[r2SCAN] intermetallic MgHfPd2 [Fm-3m]: volume = 16.9 Å³ per atom
[LDA] Ga4AsPSb2 [I-4]: volume = 24.1 Å³ per atom
[LDA] sodium barium sulfide Na2BaS2 [P-3m1]: volume = 25.4 Å³ per atom
[PBEsol] strontium indium oxide (SrIn2O4) [P21/m]: volume = 14.6 Å³ per atom; vs measured: SrIn2O4 (Pnma): volume = 13.10 Å³/atom (diffraction)
[HSE06] AgInSeTe [Cc]: volume = 31.1 Å³ per atom
[PBEsol] Ba2SrPbPt2O6 [Cm], -1.6% biaxial strain parallel to (010): volume = 15.8 Å³ per atom
[PBEsol] HfMgAl2 [P4/mmm]: volume = 17.8 Å³ per atom
[HSE06] Hf2VW [Fm-3m]: volume = 18.6 Å³ per atom
[r2SCAN+rVV10+SOC] calcium thallium indium bromide CaTlInBr4 [Cm]: volume = 33.0 Å³ per atom
[HSE06] LuMn2Ge2 [Fmmm] (remark: doubtful): volume = 18.6 Å³ per atom
[HSE06] In4AsBi3 [Pmm2]: volume = 35.7 Å³ per atom
[LDA] Rb2K2BeAsP [R3m]: volume = 32.6 Å³ per atom
[MACE-MPA-0 (machine-learned potential)] ZrPtZn2 [Cmcm] (remark: doubtful: it relaxed to a cell whose proportions differ from the given one's by over 8%): volume = 17.0 Å³ per atom
[PBEsol] Ga3B2P3Sb2 [R3m], -0.5% biaxial strain in the (0001) plane: volume = 19.1 Å³ per atom
[LDA] cadmium gallium nitride Cd6Ga2N [Fm-3m]: volume = 18.2 Å³ per atom
[rVV10+SOC] CsRbLi4AsP [Pmm2]: volume = 25.2 Å³ per atom
[r2SCAN] Au4Al2Sn3BiSb2 [I-42m]: volume = 24.5 Å³ per atom
[optB88-vdW] Ti3W2Ru [P4/mmm]: volume = 15.5 Å³ per atom
[LDA] C15 NbCr2: volume = 13.2 Å³ per atom; vs measured: volume = 14.13 Å³/atom (diffraction)
[HSE06] In2Ga2AsSb2P [Pm]: volume = 27.7 Å³ per atom
[PBEsol] wurtzite-stannite MgCu2SiSe4, [010] axis strained uniaxially by +2.4%: volume = 21.8 Å³ per atom; vs measured: unstrained MgCu2SiSe4 (Pmn21): volume = 21.98 Å³/atom (293 K, diffraction)
[PBEsol] beta-WB [Cmcm]: volume = 10.3 Å³ per atom; vs measured: WB (I41/amd): volume = 10.27 Å³/atom (diffraction)
[r2SCAN+rVV10] Ba2Sr4Se3Te3 [C2/m]: volume = 35.6 Å³ per atom
[r2SCAN+rVV10] cobalt indium silicide CoInSi [P21/m], +2% biaxial strain parallel to (010): volume = 15.5 Å³ per atom
[r2SCAN] intermetallic Ta2Al [I4/mmm]: volume = 17.3 Å³ per atom
[rigid-ion Morse (force field)] MgO [Pm-3m]: volume = 9.0 Å³ per atom; vs measured: MgO (Fm-3m): volume = 9.35 Å³/atom (300 K, diffraction)
[HSE06] BaAg2SnS4 [I222], -3.6% uniaxial strain along [010]: volume = 25.3 Å³ per atom; vs measured: unstrained BaAg2SnS4 (I222): volume = 24.78 Å³/atom (diffraction)
[PBEsol] intermetallic ScPt2Ga [I4/mmm]: volume = 15.5 Å³ per atom
[r2SCAN] intermetallic HfZrCr2Mo2 [Imm2]: volume = 16.5 Å³ per atom
[r2SCAN] ordered Hf2Ge0.5Si0.5 [I422]: volume = 18.9 Å³ per atom
[PBEsol] CsCl-type RbI [Pm-3m]: volume = 41.3 Å³ per atom; vs measured: RbI (Fm-3m): volume = 49.21 Å³/atom (diffraction)
[r2SCAN] In2Al2PSb2As [C2]: volume = 27.9 Å³ per atom